Computed values

Q: What does r2SCAN+SOC give for ordered ZrW0.5Mo0.5 (space group P4mm, tetragonal)?
A: The V/N is 19.0 A^3/atom.

Q: What does DFT-PBEsol give for ZrV2NbN4 (space group P4/mmm) (remark: not the ground state)?
A: The V/N is 10.0 A^3/atom.

Task: estimate the SevenNet-0+D3(BJ) (machine-learned potential) result for CaC4S4 (space group I41/amd).
Answer: V/N 21.9 A^3/atom

Task: estimate the DFT-PBEsol result for PtFrH2 (space group Cmcm, orthorhombic).
Answer: V/N 22.5 A^3/atom

Task: estimate the DFT-HSE06 result for Al8CdCaO14 (space group C2, monoclinic).
Answer: V/N 12.3 A^3/atom

Q: What does r2SCAN+rVV10 give for Pd3Ti2 (space group C2/m, monoclinic)?
A: The V/N is 15.1 A^3/atom.
Measurements on Pd3Ti2 (Cmcm) find a volume of 15.33 Å³/atom (diffraction).

Q: What does rVV10 give for HRhO2 (space group Pmn21)?
A: The V/N is 9.8 A^3/atom.

Task: estimate the r2SCAN+D3(BJ) result for Al3Ru4W (space group I4/mmm, tetragonal) (uniaxially strained by -0.75% along [100]).
Answer: V/N 13.5 A^3/atom

Task: estimate the DFT-PBEsol result for AuPdPtZr (space group Pmmm, orthorhombic).
Answer: V/N 16.6 A^3/atom

Task: estimate the PET-OMat-S (machine-learned potential) result for Ru3Ti3GeSi2 (space group P-62m, hexagonal).
Answer: V/N 14.8 A^3/atom

Task: estimate the rev-vdW-DF2 result for GaAuTe2 (space group I-42d, tetragonal).
Answer: V/N 31.2 A^3/atom

Task: estimate the PET-OMat-S (machine-learned potential) result for nine-layer rhombohedral RuBaO3 (uniaxially strained by -1.2% along [11-20]).
Answer: V/N 14.1 A^3/atom
In the lab, unstrained RuBaO3 (R-3m) shows a volume of 13.78 Å³/atom (diffraction).

Task: estimate the rVV10 result for SbTeBr (space group P21/m, monoclinic).
Answer: V/N 34.8 A^3/atom

Task: estimate the DFT-PBEsol result for CuCa2O3 (space group Immm, orthorhombic) (uniaxially strained by +1% along [001]).
Answer: V/N 12.3 A^3/atom
Experimentally, unstrained CuCa2O3 (Immm) has a volume of 12.56 Å³/atom (diffraction).

Task: estimate the DFT-HSE06 result for SnIn2Rh2 (space group P-3m1, trigonal) ((0001) in-plane biaxial strain of -1.5%).
Answer: V/N 18.6 A^3/atom

Task: estimate the DFT-HSE06 result for L12 CrPt3 (space group Pm-3m).
Answer: V/N 14.8 A^3/atom
Measurements on it find a volume of 14.52 Å³/atom (diffraction).

Task: estimate the GFN1-xTB (tight binding) result for SiC (space group P42/mnm) (-0.8% biaxial strain in the (001) plane).
Answer: V/N 11.7 A^3/atom
Experiment gives unstrained SiC (R3m) a volume of 10.33 Å³/atom (diffraction).

Task: estimate the DFT-HSE06 result for ordered Cu2CdSi0.5Ge0.5S4 (space group Pm, monoclinic).
Answer: V/N 19.8 A^3/atom

Task: estimate the DFT-r2SCAN result for AlNiMo (space group P-6m2, hexagonal) (remark: doubtful).
Answer: V/N 13.6 A^3/atom

Q: What does DFT (LDA) give for CuPN2 (space group I-42d, tetragonal) (uniaxially strained by -2.4% along [001])?
A: The V/N is 9.2 A^3/atom.

Task: estimate the DFT-HSE06 result for Bi6ZrHf2Ca3 (space group C2/m, monoclinic).
Answer: V/N 29.8 A^3/atom

Task: estimate the mBEEF result for TaNb4 (space group I4/mmm).
Answer: V/N 17.5 A^3/atom

Q: What does DFT-PBEsol give for Ga2Ca3As4 (space group C2/c, monoclinic)?
A: The V/N is 23.7 A^3/atom.

Q: What does PET-MAD-S 1.6 (machine-learned potential) give for Ga2NAs (space group P3m1, trigonal) ((0001) in-plane biaxial strain of -1%)?
A: The V/N is 16.4 A^3/atom.

Q: What does MACE-MPA-0 (machine-learned potential) give for PbCaO2S (space group P4mm, tetragonal)?
A: The V/N is 19.6 A^3/atom.

Task: estimate the DFT-HSE06 result for IrCr (space group P4/mmm, tetragonal).
Answer: V/N 12.7 A^3/atom

Task: estimate the DFT-HSE06 result for LuSb2O4Cl (space group P4/mmm, tetragonal).
Answer: V/N 15.3 A^3/atom

Task: estimate the DFT-HSE06 result for 2H-BaNiO3 (space group P63/mmc) (-3% uniaxial strain along [0001]).
Answer: V/N 12.9 A^3/atom
Measurements on unstrained BaNiO3 (P63/mmc) find a volume of 13.20 Å³/atom (diffraction).

Task: estimate the DFT (LDA) result for K2AlH5 (space group P4/mmm).
Answer: V/N 14.1 A^3/atom

Q: What does MACE-MPA-0 (machine-learned potential) give for Sc2PdZn (space group P4/mmm)?
A: The V/N is 18.4 A^3/atom.

Q: What does OFR2 give for Ga2Ag2GeO6 (space group C2/m, monoclinic) (P = 12 GPa)?
A: The V/N is 11.2 A^3/atom.

Task: estimate the r2SCAN+SOC result for LuCaSeS (space group R3m, rhombohedral).
Answer: V/N 22.2 A^3/atom